First-principles data

formula	symmetry	system	functional	cell volume per atom [Å³/atom]	experiment
tetragonal Rb2HfBr6	I4/m	-	PET-MAD-S 1.6 (machine-learned potential)	34.2	-
monoclinic V2S3Se	Pm	-	rVV10	18.5	-
orthorhombic YAgTe2	P2_12_12_1	-	HISS	30.2	-
η-Mn3N2	-	-	r2SCAN+rVV10	10.4	-
Ca2PdZn2	C2/m	-	SG4	21.4	-
TiWSSe3	P3m1	-	rev-vdW-DF2	20.7	-
tetragonal KCuO	I4/mmm	-	hybrid DFT (HSE06)	20.1	volume = 19.82 Å³/atom (diffraction)
rhombohedral RbErTe2	R-3m	-	HISS	37.0	-
trigonal RbLiHgF6	P312	-	DFT (PBEsol)	17.3	-
MgZn2O3	Imm2	-	PET-OMAD-S (machine-learned potential)	11.8	-
orthorhombic InGaP2	Pmc2_1	-	DFT (PBEsol)	22.6	-
Te3SeO8	C2	-	MS-B86bl	16.1	Te3SeO8 (P-1): volume = 14.64 Å³/atom (diffraction)
cubic Ir2Si	Fm-3m	-	LAK	15.1	-
hexagonal W3Te4	P6_3/m	+3% [1-100] uniaxial strain	DFT (r2SCAN)	24.8	-
hexagonal CsTbS2	P6_3/mmc	-	DFT (r2SCAN)	29.4	-
Al4Se3Po2	C2/m	-	DFT (r2SCAN)	23.8	-